Calculated properties

| formula | space group | case | measured | method | remark | result |
|---|---|---|---|---|---|---|
| Li4BiS2Br3 | P3m1 | - | - | HSE06 hybrid DFT | - | theoretical band gap Eg 2.24 eV |
| CsDyZnTe3 | Cmcm | - | - | r2SCAN meta-GGA | 4f moments left out | magnetic moment 0.00 μB per atom |
| TlV3O8 | P21/m | - | - | DD-r²SCANH with spin-orbit coupling | - | theoretical band gap Eg 3.42 eV |
| Eu3Mg | Immm | - | - | the free ion's multiplets | - | effective paramagnetic moment μ_eff of the isolated f-electron ion at 300 K 7.9 μ_B |
| Cs2AgAsI6 | Fm-3m | - | - | HSE06 hybrid DFT | - | theoretical smallest direct band-gap energy Eg,dir 1.77 eV |
| ReCoB | Pnma | NM calculation | ReCoB (Pnma): volume = 9.94 Å³/atom (diffraction) | r2SCAN meta-GGA | - | volume per atom 9.8 Å^3/atom |
| Lu2Pt3Ge | P63/mmc | - | - | r2SCAN meta-GGA | - | magnetic moment 0.00 μB per atom |
| HfZr2Si6 | Cmcm | - | - | r2SCAN meta-GGA | - | ρ_calc 5.90 g/cm^3; E_compound − E_competing phases 2 meV per atom; cohesive energy per atom 5.71 eV/atom; electronic density of states at the Fermi level N(EF) 0.22 per eV per atom |
| RbIF6 | Fm-3m | - | - | r2SCAN meta-GGA | - | formation energy -2.00 eV/atom |
| Ba2CrNpO6 | Fm-3m | - | - | DFT (PBEsol) | - | formation energy -2.79 eV/atom |
| YOI (yttrium oxyiodide) | P4/nmm | - | - | r2SCAN meta-GGA | - | volume per atom 24.7 Å^3/atom |
| Cs2PbO3 | Cmcm | - | - | HSEsol | - | volume per atom 21.6 Å^3/atom |
| Nb2VO6 | P21/c | - | - | r²SCAN+U | - | formation energy -2.88 eV/atom |
| Ra2YInO5 | P4/nmm | - | - | HSE06 hybrid DFT | - | theoretical smallest direct band-gap energy Eg,dir 3.24 eV |
| KBaTl4 | P-6m2 | - | - | r2SCAN meta-GGA | - | volume per atom 34.1 Å^3/atom |
| CsGeCl3 (cesium germanium trichloride) | P212121 | - | - | r²SCAN+rVV10 | - | volume per atom 31.2 Å^3/atom |
| KY2NbO6 | Pnnm | - | - | r2SCAN meta-GGA | - | formation energy -3.25 eV/atom |
| Cs2HgGePo4 | I-42m | - | - | r²SCAN+rVV10 | - | bulk modulus K 18 GPa |
| Cu2NiO3 | Pmmn | - | - | r2SCAN meta-GGA | - | ρ_calc 6.63 g/cm^3; cohesive energy per atom 4.35 eV/atom |
| half-Heusler GdPtSb | - | - | - | r2SCAN meta-GGA | - | shear modulus G 48.6 GPa; E 126 GPa |
| chalcopyrite zinc silicon arsenide | - | - | smallest direct gap = 2.13 eV (chalcopyrite, 298 K) | HSE06 hybrid DFT | - | theoretical smallest direct band-gap energy Eg,dir 1.75 eV |
| Hg3S2F2 | I213 | - | - | DFT (PBE) | - | formation energy -0.77 eV/atom |
| ThCoAl2 | Cmcm | - | - | r2SCAN meta-GGA | - | volume per atom 18.5 Å^3/atom |
| AgTaF6 | P42/mcm | - | volume = 14.98 Å³/atom (diffraction) | r2SCAN meta-GGA | - | volume per atom 14.7 Å^3/atom |
| InI (indium(I) iodide) | Cmcm | - | formation enthalpy = -116.3 kJ/mol (298 K) | r²SCAN+rVV10 | - | formation energy -0.52 eV/atom |
| AuI2 | C2/m | - | - | r²SCAN+D4 | - | ρ_calc 6.71 g/cm^3 |
| RbYbSe2 | R-3m | - | - | r²SCAN+rVV10 | - | bulk modulus K 39 GPa |
| Li4MgS3 | P-43m | - | - | r²SCAN+rVV10, under hydrostatic pressure | - | bulk modulus from hydrostatic compression 36 GPa |
| Li2RhO3 (lithium rhodate(IV)) | C2/m | - | - | a test of r²SCAN's magnetic order (no splitting calculated) | - | HSE06 mean altermagnetic band splitting 0.000 eV |
| MoIBr2 | Cmcm | - | - | r²SCAN+U | - | ρ_calc 4.42 g/cm^3; E_compound − E_competing phases 2 meV per atom |
| Fr2RbCoF6 | Fm-3m | - | - | r²SCAN+U | the magnetic order is undecided | maximum local magnetic moment 3.16 μ_B; saturation magnetisation μ_0M_s 0.00 T; magnetic energy difference ΔE = E_other − EFM (lowest-energy other order) 0.0 meV per magnetic atom |
| CsHg3Cl5 | Cmcm | - | - | r²SCAN+rVV10 | - | formation energy -1.12 eV/atom |